Computed values

crystal	symmetry	system	experiment	theory	remark	result
alpha-quartz SiO2	P3221	-	-	MACE-MPA-0 (machine-learned potential)	-	energy relative to the P43212 structure 8.87 meV/atom
trigonal ordered ZnSe₀.₅Te₀.₅	#156	+3% uniaxial strain along [0001], other dimensions held	-	PBE	-	mean distance to the nearest neighbour 2.569 Å; shortest distance from Se to its first shell of neighbours 2.532 Å; longest distance from Se to its first shell of neighbours 2.565 Å
monoclinic F6 Lu1 Y1	#10	-	-	SevenNet-l3i5 (machine-learned potential)	-	shear modulus (Hill average) 43.36 GPa; Young's modulus (Hill average) 112.1 GPa; Poisson's ratio (Hill average) 0.293; longitudinal speed of sound in a polycrystal 5.230 km/s; transverse speed of sound in a polycrystal 2.829 km/s; elastic Debye temperature 385.7 K
LiCr3Fe2O8	R3m	-	-	PBE+U	-	lattice constant a 5.974 Å; lattice constant c 14.60 Å
rutile IrO₂	-	-0.75% biaxial strain in the (001) plane	unstrained IrO2 (rutile, P42/mnm): highest zone-centre phonon = 752 cm⁻¹ (Raman scattering)	MACE-MPA-0 (machine-learned potential)	without LO-TO splitting	top optical phonon 681 cm-1
trigonal Al1 N3 Sc1 Y1	#156	-0.8% biaxial strain in the (10-10) plane	-	mBJ	-	computed band gap 1.22 eV
HfN	P63/mmc	started as P63/mmc	-	PBE	-	density of states within about 0.2 eV of the Fermi level 0.263 states/eV per atom; mean Fermi velocity 4.981 10⁵ m/s
monoclinic Ge2 N4 Sn1	#6	-	-	MACE-MPA-0 (machine-learned potential)	-	lowest optical phonon at the zone centre (negative if imaginary) 71.57 cm⁻¹